Computed values

| crystal | space group | case | lab value | functional | remark | result |
|---|---|---|---|---|---|---|
| ordered In0.875Al0.125As | #25 | +4.5% equibiaxial strain in (001) | - | PET-OMAD-S (machine-learned potential) | - | volume 28.4 Å³/atom |
| BaPbZr2O6 | #25 | +1% equibiaxial strain in (001) | - | PET-MAD-S 1.6 (machine-learned potential) | - | volume 15.0 Å³/atom |
| cristobalite-type boron arsenate | #82 | +2% uniaxial deformation along [110] | - | PBE0@PBE | - | theoretical band gap 7.06 eV |
| caesium hexafluoroantimonate | #148 | - | - | DFT-LDA | - | theoretical band gap 5.13 eV |
| cobalt(III) fluoride | #167 | - | - | DFT (PBE) | doubtful | net magnetic moment 0.69 μB/atom |
| IrCu | #221 | - | - | SevenNet-l3i5 (machine-learned potential) | - | shear modulus (Hill average) 56.27 GPa; Young's modulus (Hill average) 155.7 GPa; energy relative to the C2/m structure -133.6 meV/atom; Poisson's ratio (Hill average) 0.383 |
| 8H-zinc(II) sulfide | #186 | +1% equibiaxial strain in (10-10) | - | DFT (PBEsol) | - | energy relative to the unstrained cell 1.445 meV/atom; mean in-plane stress, positive in tension 1.371 GPa |
| 57R-carborundum | #160 | - | SiC (β, cubic, F-43m): formation enthalpy = -65.3 kJ/mol (298 K) | DFT (PBE) | doubtful: it includes the strain energy of another functional's geometry | formation energy -0.24 eV/atom |
| MgTe | Fm-3m | +1% uniaxial strain along [111] | unstrained MgTe (zincblende, F-43m): band gap = 3.4 eV (direct, low temperature) | HSE06@PBE | - | theoretical band gap 1.06 eV |
| Ta2W2Se7Te | #1 | - | - | rev-vdW-DF2 | doubtful | density of states within about 0.4 eV of the Fermi level 0.481 states/eV per atom |
| orthorhombic magnesium silicon nitride | #33 | +3% uniaxial deformation along [100] | unstrained MgSiN2 (wurtzite-type superstructure, orthorhombic, Pna21): band gap = 5.6 eV (powder, X-ray absorption and emission spectroscopy) | DFT (PBE) | - | theoretical band gap 3.92 eV |
| VAsCl | Amm2 | -3% biaxial strain in the (100) plane | - | PBE+D3(BJ) | - | longest distance from As to its first shell of neighbours 2.579 Å; strain normal to the (100) plane 1.567 % |
| Ca3AsPO8 | #160 | +3% uniaxial deformation along [11-20] | - | GLLB-SC | - | mean electron effective mass 0.61 m_e |
| Pb2BiTaO6 | Amm2 | +0.8% biaxial strain in the (001) plane | - | DFT (PBE) | - | mean electron effective mass 0.60 m_e |
| K2LuCuI6 | Fm-3m | - | - | PET-OMat-S (machine-learned potential) | without LO-TO splitting | highest zone-center phonon frequency 135 cm-1 |
| table salt | - | +2% uniaxial deformation along [001] | unstrained NaCl (Fm-3m): volume = 22.43 Å³/atom (diffraction) | DFT-LDA | - | volume 21.0 Å³/atom |
| ScAsSe2Te | R3m | on the lattice of ScSbSe2Te | - | GW (G0W0 from PBE) | doubtful: the step to a band edge, which was taken from another method's bands, may not hold here | theoretical band gap 0.52 eV |
| ordered PbS0.6Te0.4 | #119 | - | - | HSE06 hybrid DFT | - | theoretical band gap 1.08 eV |
| SnPbSi6 | #160 | - | - | DFT-LDA | without LO-TO splitting | highest zone-center phonon frequency 460 cm-1 |
| Cu2AuIn | #216 | pressurized to 16 GPa | - | SevenNet-l3i5 (machine-learned potential) | - | lowest optical phonon at the zone centre (negative if imaginary) 109.2 cm⁻¹ |
| Ag2FBr | Amm2 | - | - | DFT (PBEsol) | doubtful: the cell's symmetry or starting geometry may have kept it from a lower structure | volume 18.9 Å³/atom |
| GeSb2Te4 | - | sheet | - | HSE06@PBE | - | theoretical smallest direct gap 0.864 eV |
| Y2Sc2Al3N7 | #166 | +3.6% [1-100]/[0001] shear strain | - | DFT (PBE) | - | mean distance to the nearest neighbour 2.183 Å; shortest distance from Y to its first shell of neighbours 2.329 Å; longest distance from Y to its first shell of neighbours 2.379 Å |
| SrGaGeH | P3m1 | +2% biaxial strain in the (10-10) plane | - | DFT-LDA | doubtful: the gap is so narrow that the bands may be crossed or inverted | theoretical band gap 0.04 eV |